r2SCAN predicts that Ge in P4₁2₁2 has a volume per atom of 23 A^3/atom. When Ge (Fd-3m) is measured, the volume is 22.63 Å³/atom (diffraction). a model fitted to full electron-phonon transport (PBEsol, on bands fitted to HSE06's, with spin-orbit coupling) gives Ag₂HgSiSe₃S in Cm a maximum p-type power factor (direction-averaged, from a model fitted to full matrix elements) of 6.1 μW/(cm K²). PBEsol predicts that Zr4CoNi in I422 has a density of 7.59 g cm⁻³, a decomposition energy ΔE_d (compound minus competing phases) of 4 meV atom⁻¹ and a density of states at the Fermi energy of 1.08 per eV per atom. r2SCAN+U gives the barium strontium copper oxide BaSrCuO₃ in Imm2 a density of 5.88 g cm⁻³ and a decomposition energy ΔE_d (compound minus competing phases) of 27 meV atom⁻¹. optB86b-vdW gives MgAl5 in Cmcm a net magnetic moment μ of 0.0 μ_B/atom. r2SCAN gives the magnesium scandium nitride Mg₂Sc₃N₄ in R3̄m (spin-orbit: if heavy) a r2SCAN resistivity of a square wire of width 8 nm at 300 K, including any spin-orbit correction of 62.2 μΩ cm. HSE06 predicts that the vanadium tungsten oxide VWO₄ in C2/m has a computed minimum direct energy gap of 1.23 eV. r2SCAN predicts that Ba2PbSbO6 in R-3 has a net magnetic moment μ of 0.0 μ_B/atom.